First-principles data

When a chlorine substitutional on sulfur (Cl<sub>S</sub>) (next to 3 Ti) in hexagonal Na<sub>2</sub>CuTiS<sub>4</sub> (P-6m2, #187) (25% Cl) is calculated with DFT-PBE (remark: doubtful: the cell isn't fully relaxed), the N(E) within ~0.4 eV of E<sub>F</sub> is 0.375 states/eV per atom.

When a (001) slab of Ruddlesden-Popper Ba<sub>2</sub>PbO<sub>4</sub> (6.7 Å film) is calculated with HSE06@PBE, the electron affinity χ is 2.26 eV.

When monoclinic ordered Cd<sub>0.5</sub>Hg<sub>0.5</sub>Te (Cm, #8) is calculated with MACE-MPA-0 (machine-learned potential), the E<sub>form</sub> is -0.34 eV atom⁻¹.

We ran DFT-PBEsol on a (11-20) slab of rhombohedral ordered ZnSe<sub>0.2</sub>Te<sub>0.8</sub> (R3m, #160) (4.2 Å film) and found that its E<sub>surf</sub> is 0.27 J/m².

We ran TPSS on θ-Al<sub>2</sub>O<sub>3</sub> (remark: doubtful: it includes the strain energy of another functional's geometry) and found that its E<sub>form</sub> is -3.11 eV atom⁻¹. Measurements on Al2O3 (α, R-3c) find a formation enthalpy of -1669.8 kJ/mol, or -3.4613 eV/atom (298 K).

We ran HSE06@PBE on a (10-10) slab of ZnO (11.2 Å film) and found that its electron affinity χ is 4.78 eV. When it is measured, the electron affinity is 4.6 eV ((10-10) face).

We ran DFT-PBEsol on the (111) surface of Ni (Fm-3m) (10.0 Å film) and found that its N(E) within ~0.2 eV of E<sub>F</sub> is 1.746 states/eV per atom, its degree of spin polarisation around E<sub>F</sub> is -80.71 % and its largest on-site spin moment is 0.642 μ_B.

We ran DFT-PBE on a (100) slab of orthorhombic In<sub>3</sub>PAsSb (Imm2, #44) (11.1 Å film) and found that its mean nearest-neighbour distance is 2.657 Å, its film thickness (nucleus to nucleus) is 9.762 Å and its shortest interatomic distance is 2.554 Å.

When a (10-10) slab of rhombohedral ordered Sc<sub>0.5</sub>Ga<sub>0.5</sub>N (R-3m, #166) (3.6 Å film) is calculated with PET-OMat-S (machine-learned potential), the E<sub>surf</sub> is 1.50 J/m².

We ran DFT-PBEsol on a (100) slab of tetragonal rutile VO<sub>2</sub> (6.8 Å film) and found that its N(E) within ~0.2 eV of E<sub>F</sub> is 0.429 states/eV per atom, its degree of spin polarisation around E<sub>F</sub> is 76.69 % and its largest on-site spin moment is 1.057 μ_B.

We ran DFT (r2SCAN) on a (101) slab of C16 Zr<sub>2</sub>Fe (4.2 Å film) and found that its E<sub>surf</sub> is 1.78 J/m².

We ran DFT-PBEsol on a (010) slab of orthorhombic In<sub>2</sub>AlSb<sub>2</sub>As (Imm2, #44) (6.6 Å film) and found that its E<sub>surf</sub> is 0.53 J/m².

We ran DFT-PBEsol on a (110) slab of nantokite (CuCl) (9.4 Å film) and found that its mean nearest-neighbour distance is 2.245 Å, its film thickness (nucleus to nucleus) is 7.910 Å and its shortest interatomic distance is 2.215 Å.

When the (10-10) surface of TaSiC2 (P63mc) (11.1 Å film) is calculated with PET-MAD-S 1.6 (machine-learned potential), the E<sub>surf</sub> is 1.78 J/m².

When the (001) surface of LuNbO4 (P21) (10.7 Å film) is calculated with DFT-PBEsol, the ionisation energy is 3.70 eV.

When MnZnTe2 (P-3m1) is calculated with DFT-PBE, the calculated VBM–CBM gap is 0.00 eV. In experiments on MnZnTe2 (alloy, F-43m), the optical gap is 2.0 eV (UV-vis-NIR absorption edge).